Formula & Space group & System & Functional & Remark & Result & measured \\
\hline
Ga$_5$AlN$_6$ (gallium aluminum nitride) & No. 8 & ε$_{biax}$ = +1.6% in the (010) plane & HSE06@PBE & - & calculated smallest direct gap 3.073 eV & - \\
WO3 & Pm-3m & - & PBE & - & shear modulus (Hill average) 125.9 GPa; Young's modulus (Hill average) 319.8 GPa; elastic constant C11 608.9 GPa; elastic constant C12 43.80 GPa; elastic constant C44 68.12 GPa & - \\
CoFe$_2$O$_4$ (cobalt iron oxide) & No. 227 & (001)-plane biaxial strain: +1.5%, cell clamped out of plane & SevenNet-0 (machine-learned potential) & - & energy relative to the unstrained cell 4.105 meV/atom; mean in-plane stress, positive in tension 4.010 GPa & - \\
Sc2InGaSe6 & P-6m2 & - & MACE-MPA-0+D3(BJ) (machine-learned potential) & - & volume 25.2 Å³ per atom & - \\
PNbS$_4$ & No. 82 & ε$_{biax}$ = +2% in the (001) plane & PBE & - & volume 28.0 Å³ per atom & - \\
Ag5CuSn2 & Pm & -2% uniaxial strain along [010] & r2SCAN & - & longest distance from Cu to its first shell of neighbours 3.129 Å; mean transverse strain 0.815 % & - \\
MgSe2 & I4/mmm & - & PBE+D3(BJ) & - & lowest optical phonon at the zone centre (negative if imaginary) -107.0 cm⁻¹ & - \\
Cd$_2$ZnF$_2$Br$_4$ & No. 139 & - & PET-MAD-S 1.6 (machine-learned potential) & - & volume 29.8 Å³ per atom & - \\
AlSb (aluminum antimonide) & No. 216 & -0.8% strain applied along the [110] axis & PBE+D3(BJ) & without LO-TO splitting & highest zone-center phonon 319 cm⁻¹ & unstrained AlSb (F-43m): highest zone-centre phonon 319 cm⁻¹ (infrared reststrahlen reflectivity) \\
intermetallic HfMoCo$_4$ & No. 216 & - & PBEsol & - & volume 12.2 Å³ per atom & - \\
ZrMoC$_2$ (zirconium molybdenum carbide) & No. 123 & ε$_{biax}$ = -1.5% in the (001) plane & r2SCAN & - & volume 11.3 Å³ per atom & - \\
LiGaSe$_2$ (lithium gallium selenide) & No. 160 & - & PBE & - & volume 24.2 Å³ per atom & LiGaSe2 (Pna21): volume 22.98 Å³/atom (diffraction) \\
InGaPAs & Pm & +3% biaxial strain in the (100) plane, other dimensions held & PET-OMat-S (machine-learned potential) & - & energy relative to the unstrained cell 19.02 meV/atom; mean in-plane stress, positive in tension 3.776 GPa & - \\
Mn$_4$FeC$_2$ (manganese iron carbide) & No. 1 & - & PBE & - & magnetic moment 0.00 μB per atom & - \\
cubic RuTe$_2$ & - & - & B3LYP & doubtful: the step to a band edge, which was taken from another method's bands, may not hold here & calculated band gap 1.26 eV & band gap 0.39 eV (single crystal, optical absorption) \\
intermetallic ZrWGa$_6$ & No. 12 & ε$_{biax}$ = +1% in the (010) plane & MACE-MPA-0 (machine-learned potential) & - & energy relative to the unstrained cell 1.469 meV/atom; mean in-plane stress, positive in tension 1.432 GPa & - \\
KSnAs (potassium tin arsenide) & No. 186 & - & r2SCAN & - & elastic constant C33 42.54 GPa; elastic constant C44 17.29 GPa; Poisson's ratio (Hill average) 0.234; longitudinal speed of sound in a polycrystal 3.641 km/s; transverse speed of sound in a polycrystal 2.147 km/s; elastic Debye temperature 223.9 K & - \\
HfCoPtSi$_2$ (hafnium cobalt platinum silicide) & No. 67 & - & SCAN & - & density of states within about 0.2 eV of the Fermi level 0.362 states/eV per atom; spin polarisation near the Fermi level 7.87 %; largest spin moment on one atom 0.940 μB & - \\
intermetallic SrCaNi$_5$Zn$_5$ & No. 35 & -1.5% strain applied along the [100] axis & TPSS & - & density of states within about 0.4 eV of the Fermi level 0.530 states/eV per atom; energy relative to the unstrained cell 2.490 meV/atom; uniaxial stress, positive in tension -1.935 GPa & - \\
ZnSnSSe & - & 2D sheet & LAK & doubtful & ionization energy 4.88 eV & - \\
KO$_3$Cl & No. 62 & +4.5% shear, axes [001] and [100] & r2SCAN & - & calculated smallest direct gap 6.130 eV & unstrained KO3Cl (P21/m): band gap 8.0 eV (reflection and photoemission yield spectra) \\
Fe4Co2PtNi & C2/m & - & PET-OMat-S (machine-learned potential) & - & formation energy -0.04 eV per atom & - \\
GaAlIn2P3As & Pmm2 & - & r2SCAN & - & static dielectric constant 12.0 & - \\
D03 Fe$_3$Si & - & - & PBEsol & without LO-TO splitting & highest zone-center phonon 349 cm⁻¹ & - \\